Calculations on InGaBP3 (P3m1) with AM05 yield a volume of 18.9 Å³/atom.

Calculations on RbKIn2PbSn (Imm2) with DFT (PBEsol) yield a volume of 34.5 Å³/atom.

With DFT (r2SCAN), we obtain for ZrTi2CuGa2 (I4/mmm) a volume of 16.0 Å³/atom.

With DFT (PBEsol), we obtain for CaSr₂O₃ (P3̄m1) ((0001) in-plane biaxial strain of -1%) a volume of 15.6 Å³/atom.

With DFT (LDA), we obtain for Ta5V2 (R-3m) a volume of 16.0 Å³/atom.

Calculations on VS (Pnma) with CHGNet 0.3.0 (machine-learned potential) yield a volume of 13.5 Å³/atom. When VS (Pnma) is measured, the volume is 14.11 Å³/atom (diffraction).

With DFT (PBEsol), we obtain for Mg2PbGeP4 (I-4) a volume of 24.0 Å³/atom.

With DFT (r2SCAN), we obtain for In₂V₃TaC₂ (P3m1) a volume of 13.9 Å³/atom.

Calculations on AcGaF6 (R-3m) (at 8 GPa) with DFT (PBEsol) yield a volume of 11.9 Å³/atom.

Calculations on SnTaS₂Se₂ (P3m1) with HSE06+D3(BJ) yield a volume of 20.9 Å³/atom.

Calculations on LaAgOSe (P4/nmm) (+2% uniaxial strain along [001]) with hybrid DFT (HSE06) yield a volume of 20.3 Å³/atom.

Calculations on MoWS₃Se (P3m1) (at 2 GPa) with DFT (LDA) yield a volume of 17.0 Å³/atom.

Calculations on BiSbSeTe₂ (P2/m) (under uniaxial strain of -0.75% in the [010] direction) with PET-OMAD-S+D3(BJ) (machine-learned potential) yield a volume of 28.9 Å³/atom.

With DFT (r2SCAN), we obtain for ottemannite (Sn2S3) (Pnma) a volume of 24.9 Å³/atom. In the lab, Sn2S3 (Pnma) shows a volume of 23.34 Å³/atom (diffraction).

Calculations on zirconium disulfide (Cmc2₁) with SCAN+rVV10 yield a volume of 23.3 Å³/atom.

With DFT (r2SCAN), we obtain for BaSr5S2Se4 (Cm) a volume of 30.7 Å³/atom.

Calculations on YAsO₃ (R3m) with DFT (PBEsol) yield a volume of 17.1 Å³/atom.

Calculations on B2 CuPd (Pm3̄m) (at 16 GPa) with DFT (r2SCAN) yield a volume of 12.3 Å³/atom. When CuPd (Pm-3m) at ambient pressure is measured, the volume is 13.34 Å³/atom (diffraction).

Calculations on Mg₂SeTe (I4̄2d) ((001) in-plane biaxial strain of +1.2%) with vdW-DF-cx yield a volume of 30.5 Å³/atom.

Calculations on Mg₃CdTeSSe₂ (Amm2) with DFT (r2SCAN) yield a volume of 27.6 Å³/atom.

With DFT (LDA), we obtain for Cd₂Mg₂KP₃ (R3̄m) a volume of 22.4 Å³/atom.

With DFT (r2SCAN), we obtain for K3Lu3SeS5 (P31m) a volume of 25.6 Å³/atom.

Calculations on InAl₂Y₆Ag₃ (Immm) with DFT (r2SCAN) yield a volume of 24.5 Å³/atom.

Calculations on Au₄PdCa (Amm2) with DFT (PBEsol) yield a volume of 19.6 Å³/atom.

Calculations on GaAu₂CdBa (I4̄m2) with MS-PBEl yield a volume of 24.6 Å³/atom.

With DFT (r2SCAN), we obtain for Zn₂Pt₂LaCa (P3̄m1) a volume of 21.4 Å³/atom.

With Stillinger-Weber (force field), we obtain for Hg₂Cd₃ZnSe₄Te₂ (Cm) a volume of 28.7 Å³/atom.

With Stillinger-Weber (force field), we obtain for Zn₅S₂Te₃ (I4̄m2) a volume of 24.9 Å³/atom.

Calculations on copper zinc germanium selenide (I4̄) with SevenNet-l3i5 (machine-learned potential) yield a volume of 22.5 Å³/atom. Experiment gives Cu2ZnGeSe4 (I-42m) a volume of 21.73 Å³/atom (diffraction).

Calculations on NbBaNO₂ (P4mm) with DFT (r2SCAN) yield a volume of 14.7 Å³/atom.

With DFT (PBEsol), we obtain for rhombohedral aluminum carbide a volume of 11.5 Å³/atom. Experiment gives it a volume of 11.42 Å³/atom (diffraction).

With PBEsol+D3(BJ), we obtain for antifluorite lithium oxide (under uniaxial strain of -1% in the [001] direction) a volume of 7.7 Å³/atom. Measurements on unstrained Li2O (Fm-3m) find a volume of 8.23 Å³/atom (diffraction).